Calculated properties

Q: What does MACE-MPA-0 (machine-learned potential) give for P2Ru2Y in I4/mmm, tetragonal (lattice fixed to that of ScRu2P2)?
A: The minimum optical phonon frequency ω_min at the Γ point (imaginary modes negative) is 135.4 cm⁻¹.

Q: What does DFT-r2SCAN give for MgO in P63mc, hexagonal?
A: The minimum optical phonon frequency ω_min at the Γ point (imaginary modes negative) is 49.24 cm⁻¹.

Q: What does DFT-PBEsol give for BeCdSn2As4 in I-4?
A: The minimum optical phonon frequency ω_min at the Γ point (imaginary modes negative) is 57.39 cm⁻¹.

Q: What does DFT-r2SCAN give for HgPdTa in P4/nmm, tetragonal?
A: The minimum optical phonon frequency ω_min at the Γ point (imaginary modes negative) is 17.48 cm⁻¹.

Task: estimate the SevenNet-0 (machine-learned potential) result for AuLiP2 in C2/m, monoclinic.
Answer: minimum optical phonon frequency ω_min at the Γ point (imaginary modes negative) 80.28 cm⁻¹

Task: estimate the DFT-PBEsol result for F3Na3O3Te in R3, rhombohedral (P = 12 GPa).
Answer: minimum optical phonon frequency ω_min at the Γ point (imaginary modes negative) 144.8 cm⁻¹

Q: What does SevenNet-0+D3(BJ) (machine-learned potential) give for AsGaIn2Sb2 in P3m1, trigonal (-1.5% (0001) biaxial strain)?
A: The minimum optical phonon frequency ω_min at the Γ point (imaginary modes negative) is 19.53 cm⁻¹.

Task: estimate the DFT-PBEsol result for CsGaHP in P3m1, trigonal.
Answer: minimum optical phonon frequency ω_min at the Γ point (imaginary modes negative) 72.89 cm⁻¹, average high-frequency dielectric constant 7.293 and long-wavelength refractive index n∞ averaged over polarisation directions 2.701

Q: What does DFT-PBEsol give for CMgScSnTi in Pmmm, orthorhombic (uniaxial ε_[010] = +2.25%, ε⊥ = 0)?
A: The minimum optical phonon frequency ω_min at the Γ point (imaginary modes negative) is 121.3 cm⁻¹.

Q: What does DFT-PBEsol give for Ga4Pt2Sc in R-3m, rhombohedral?
A: The minimum optical phonon frequency ω_min at the Γ point (imaginary modes negative) is 70.96 cm⁻¹, the basal-plane resistivity due to electron-phonon scattering at room temperature is 14.92 uOhm cm, the phonon-limited resistivity along the c axis at room temperature is 22.75 uOhm cm, the EPC constant λ is 0.263 and the 300 K electron mean free path is 12.58 nm.

In the lab, unstrained BaSe3 (P-421m) shows a thermal conductivity of 1.07 W/(m K) (polycrystal, 295 K, total thermal conductivity of a semiconductor).
Q: What does DFT-r2SCAN give for BaSe3 in P-421m (+2.4% uniaxial strain along [100])?
A: The minimum optical phonon frequency ω_min at the Γ point (imaginary modes negative) is 55.63 cm⁻¹, the mean phonon thermal conductivity κph at a temperature of 300 K is 0.941 W m⁻¹ K⁻¹, the lattice contribution to the thermal conductivity normal to the c axis at room temperature is 0.960 W m⁻¹ K⁻¹, the c-axis κ_lat at room temperature is 0.903 W m⁻¹ K⁻¹ and the average lattice thermal conductivity of the isotopically pure crystal at room temperature is 0.945 W m⁻¹ K⁻¹.

Task: estimate the MACE-MPA-0 (machine-learned potential) result for ordered PbZnSe1.5Te0.5 in C2, monoclinic.
Answer: minimum optical phonon frequency ω_min at the Γ point (imaginary modes negative) 24.33 cm⁻¹

Q: What does DFT-r2SCAN give for In3S2Se2 in C2/m, monoclinic?
A: The minimum optical phonon frequency ω_min at the Γ point (imaginary modes negative) is 58.82 cm⁻¹.

Task: estimate the DFT-PBEsol result for KTe2Y in P-3m1, trigonal.
Answer: minimum optical phonon frequency ω_min at the Γ point (imaginary modes negative) 83.11 cm⁻¹, average high-frequency dielectric constant 6.918 and long-wavelength refractive index n∞ averaged over polarisation directions 2.630

Task: estimate the PET-OMat-S (machine-learned potential) result for ordered MgHf0.5Zr0.5N2 in P2/m, monoclinic.
Answer: minimum optical phonon frequency ω_min at the Γ point (imaginary modes negative) 102.6 cm⁻¹

Q: What does DFT-r2SCAN give for MgAgAl4 in C2/m?
A: The minimum optical phonon frequency ω_min at the Γ point (imaginary modes negative) is 84.35 cm⁻¹.